First-principles data

Au4Si3Sb [I4/mmm]
functional: PET-OMat-S (machine-learned potential)
V/N: 19.6 Å³/atom

K-Cu compound K2Cu [P6/mmm]
functional: rMS-RPBEl
E_f: 0.58 eV atom⁻¹

Ta-Sn compound TaSn2 [P6422]
functional: MACE-MPA-0 (machine-learned potential)
V/N: 20.7 Å³/atom
measured: TaSn2 (Fddd): volume = 22.04 Å³/atom (diffraction)

KCN [R3m], at 10 GPa
functional: HSE06
V/N: 15.1 Å³/atom

Ba2Ag4CuGe3 [P-4m2]
functional: r²SCAN
R(589 nm): 55.67 %
index of refraction n for 589 nm light: 2.108
extinction coefficient κ (λ = 589 nm): 3.060
index of refraction n for 193 nm light: 1.229
extinction coefficient κ (λ = 193 nm): 1.732

Yb-Pt compound YbPt5 [P6/mmm], +2.4% uniaxial strain along [0001]
functional: AM05
remark: doubtful: the average over energy may be far from the value at the Fermi level itself, and can even change the other way
DOS within ~0.2 eV of EF: 3.700 states/eV per atom

Mn-Co-Sn compound MnCoSn2 [P6/mmm], spins 120° order
functional: r²SCAN
maximum atom-resolved spin moment: 3.311 Bohr magnetons

C6H2B2F2Se4 [P-1]
functional: HSE06+D3(BJ)
E_f: -0.37 eV atom⁻¹